DFT results

Within r²SCAN, a neutral S vacancy (site 2 of 3) in Cd6S5Se in C2 (36-atom cell) is found to have a mean outward shift of the defect site's first shell of neighbours of -0.283 Å and a largest shift of a host atom of 0.590 Å.

A neutral S vacancy in Cd3ZnSSe3 in Pm (32-atom cell) was studied in GW (G0W0 from HSE06), where its theoretical widest gap near the Fermi level equals 2.408 eV and its theoretical gap between filled and empty levels equals 2.408 eV.

Within PBEsol, Sc8InS4 in I4/m is found to have a bulk modulus of 82 GPa.

Nb2NiS4 in P-1 was studied in r²SCAN, where its lattice constant a equals 3.363 Å, its lattice constant b equals 6.051 Å, its lattice constant c equals 6.552 Å, its density equals 5.358 g/cm³, its mean distance to the nearest neighbour equals 2.410 Å and its mean distance from Ni to its 6 nearest neighbours equals 2.405 Å.

a (100)-oriented Ca3Mg2Ga surface in Cmmm (thickness t = 8.0 Å) was studied in PET-OMat-S (machine-learned potential), where its surface energy equals 0.54 J/m².

Within r²SCAN, HfZrTiNi4As4 in Pm is found to have a lattice constant a of 6.293 Å, a lattice constant b of 3.757 Å, a lattice constant c of 7.163 Å, a density of 8.355 g/cm³, a mean distance to the nearest neighbour of 2.449 Å and a β of the conventional cell of 90.06 °.

Within HSE06, Hf incorporated on the Mg sublattice in chalcopyrite MgSiP2 in I-42d (substitution level 1/10) is found to have a theoretical widest gap near the Fermi level of 1.452 eV, a theoretical gap between filled and empty levels of 0.134 eV, a net spin moment of the cell of 1.999 μB and a largest spin moment on one atom of 0.806 μB. Measurements on undoped MgSiP2 (chalcopyrite, I-42d) find a band gap of 2.03 eV (298 K, pseudodirect, E perpendicular to c, photoconductivity).

a (001)-oriented MgLa2 surface in Cmcm (thickness t = 8.6 Å) was studied in r²SCAN+SOC (remark: doubtful: the cells may differ in a second way, such as a distortion that only some of them made, so their differences needn't come from the stated change), where its density of states within about 0.2 eV of the Fermi level equals 1.530 states/eV per atom.

Within PBEsol, a (110)-oriented ScHfRhZn surface in P4mm (thickness t = 4.6 Å) is found to have a surface energy of 1.63 J/m².

Fe incorporated on the Mo sublattice in MoNi5 in F-43m (substitution level 1/4) was studied in r²SCAN, where its density of states within about 0.4 eV of the Fermi level equals 0.919 states/eV per atom, its spin polarisation near the Fermi level equals -15.29 %, its net spin moment of the cell equals 9.327 μB and its largest spin moment on one atom equals 3.435 μB.

A neutral Ge-on-P antisite in tetragonal GeP in I4mm (32-atom cell) was studied in r²SCAN, where its mean outward shift of the defect site's first shell of neighbours equals 0.033 Å and its largest shift of a host atom equals 0.068 Å.

Within optB88-vdW, a (11-20)-oriented Sc2SnN surface in P63/mmc (thickness t = 8.2 Å) (remark: doubtful: it includes the strain energy of another functional's geometry) is found to have a surface energy of 1.55 J/m².

The (10-10) surface of Ta2Co3Si in P63/mmc (4.2 Å film) was studied in HISS, where its density of states within about 0.2 eV of the Fermi level equals 0.501 states/eV per atom.

Within optB88-vdW, Sc incorporated on the Zr sublattice (next to 2 Nb and 6 Rh) in Zr6NbRh5 in C2/m (substitution level 1/12) (remark: doubtful: it includes the strain energy of another functional's geometry) is found to have a substitution energy of -0.25 eV.

blue gold (AuIn2) was studied in PBEsol, where its volume equals 23.2 Å³ per atom. Measurements on it find a volume of 22.91 Å³/atom (diffraction).

a (10-10)-oriented Sc3Zn4Si2 surface in P-62m (thickness t = 22.2 Å) was studied in LDA, where its work function equals 3.21 eV.